Computed values

* CaZrP2 (R-3m, no. 166): r2SCAN+SOC V/N 21.3 Å³/atom
* SrPb2Bi (P4/mmm, no. 123): OFR2 V/N 30.8 Å³/atom
* Li2MgGeS4 (I-4, no. 82): WC V/N 20.9 Å³/atom
* FeS (P4/nmm), -2% uniaxial strain along [100]: DFT (LDA) V/N 14.9 Å³/atom; vs experiment: unstrained FeS (P4/nmm): volume 17.03 Å³/atom (298 K, diffraction)
* Li2LaBiTe4 (P2/m, no. 10): r2SCAN+D3(BJ)+SOC V/N 30.2 Å³/atom
* ZrTi2O6 (Cm, no. 8): DFT-PBEsol V/N 11.4 Å³/atom
* RbCaSbI6 (P312, no. 149), biaxial ε∥ = +0.75%, (0001) plane: DFT-HSE06 V/N 49.9 Å³/atom
* RbK2Ag3Sb2 (R-3m): DFT-r2SCAN V/N 31.8 Å³/atom
* Cd3Hg2Zn3S8 (P3m1, no. 156), at a pressure of 4.5 GPa: DFT-PBEsol V/N 21.4 Å³/atom
* CdHg3ZnS5 (R3m): DFT-r2SCAN V/N 24.6 Å³/atom
* K2SCl6 (Fm-3m): DFT-PBEsol V/N 24.9 Å³/atom
* RbICl2 (P63/mmc, no. 194): DFT-PBEsol V/N 45.8 Å³/atom